Calculated properties

We ran MACE-MPA-0+D3(BJ) (machine-learned potential) on copper scandium aluminum oxide (Cu2ScAlO4) (#12) and found that its Hill shear modulus is 58.67 GPa, its E_Hill is 156.3 GPa, its VRH Poisson's ratio is 0.332, its isotropic aggregate V_P is 6.980 km/s, its transverse elastic wave velocity in the polycrystal is 3.499 km/s and its Debye temperature derived from elastic moduli is 519.3 K. We ran PBE0@PBE on InAl2N3 (Cm) and found that its calculated E_gap is 3.47 eV. We ran PBEsol on rutile HfO2 (+3% uniaxial strain along [110]) (remark: doubtful) and found that its static dielectric constant is 30.8. In experiments on HfO2 (phase not stated), the static permittivity is 25 (gate dielectric). When tetragonal Ni3La4O10 (+1% uniaxial strain along [001]) is calculated with PBEsol, the volume is 11.7 Å3/atom. Experimentally, unstrained Ni3La4O10 (Cmce) has a volume of 12.16 Å³/atom (diffraction).